Calculated properties

Ba2PoO4 (space group I4/mmm) by HSE06 → calculated smallest direct band-gap energy E$_{g}$,dir 0.92 eV, calculated band gap including spin-orbit coupling 0.19 eV, calculated E$_{g}$^dir (with SOC) 0.19 eV
CaMnO$_{3}$ (space group Cmcm) by HSE06 → calculated smallest direct band-gap energy E$_{g}$,dir 2.01 eV [observed: CaMnO3 (Pnma): band gap 1.55 eV (onset of optical conductivity)]
ReTeS (space group F-43m) by HSE06 → calculated smallest direct band-gap energy E$_{g}$,dir 1.16 eV, calculated band gap including spin-orbit coupling 0.43 eV, calculated E$_{g}$^dir (with SOC) 0.85 eV
RbAg2ReBr8 (space group P-1) by HSE06 → calculated smallest direct band-gap energy E$_{g}$,dir 0.40 eV
Mg$_{2}$MnTaO$_{6}$ (space group P2$_{1}$/m) by r2SCAN+U → calculated smallest direct band-gap energy E$_{g}$,dir 0.98 eV, calculated band gap including spin-orbit coupling 0.97 eV
Ba$_{5}$(O$_{2}$)(PO$_{4}$)$_{3}$ (space group P6$_{3}$/m) by HSE06 → calculated smallest direct band-gap energy E$_{g}$,dir 2.57 eV
Sr$_{2}$ScO$_{3}$Cl (space group P4/nmm) by GW (G₀W₀@r2SCAN) → calculated smallest direct band-gap energy E$_{g}$,dir 6.39 eV, Z(VBM) 0.77, quasiparticle residue at the bottom of the conduction band 0.85, calculated band gap including spin-orbit coupling 6.08 eV, calculated E$_{g}$^dir (with SOC) 6.38 eV
NaB$_{6}$C$_{6}$N$_{12}$H$_{30}$I (space group R-3) by HSE06 → calculated smallest direct band-gap energy E$_{g}$,dir 5.35 eV, calculated band gap including spin-orbit coupling 5.14 eV, calculated E$_{g}$^dir (with SOC) 5.14 eV
LiSc$_{2}$I$_{6}$ (space group P-1) by HSE06 → calculated smallest direct band-gap energy E$_{g}$,dir 1.12 eV, calculated band gap including spin-orbit coupling 1.08 eV
Ca$_{5}$V$_{3}$O$_{13}$ (space group P6$_{3}$/m) by HSE06 → calculated smallest direct band-gap energy E$_{g}$,dir 3.44 eV
Cs$_{2}$LiRhI$_{6}$ (space group P-3m1) by HSE06 → calculated smallest direct band-gap energy E$_{g}$,dir 2.23 eV, calculated band gap including spin-orbit coupling 1.86 eV, calculated E$_{g}$^dir (with SOC) 2.13 eV
Cs2PdSb2 (space group Cmcm) by GW (G₀W₀@r2SCAN) → calculated smallest direct band-gap energy E$_{g}$,dir 1.71 eV, Z(VBM) 0.72, quasiparticle residue at the bottom of the conduction band 0.75, calculated band gap including spin-orbit coupling 1.48 eV, calculated E$_{g}$^dir (with SOC) 1.69 eV
BaSeF$_{6}$ (space group R-3m) by r²SCAN → calculated smallest direct band-gap energy E$_{g}$,dir 4.57 eV
C$_{7}$H$_{3}$BrFNO$_{3}$ (space group P2$_{1}$) by HSE06 → calculated smallest direct band-gap energy E$_{g}$,dir 3.55 eV, calculated band gap including spin-orbit coupling 3.55 eV
RbAuPaTe$_{3}$ (space group Cmcm) by HSE06 → calculated smallest direct band-gap energy E$_{g}$,dir 1.70 eV
CuMnTeO6 (space group P42nm) by HSE06 → calculated smallest direct band-gap energy E$_{g}$,dir 1.31 eV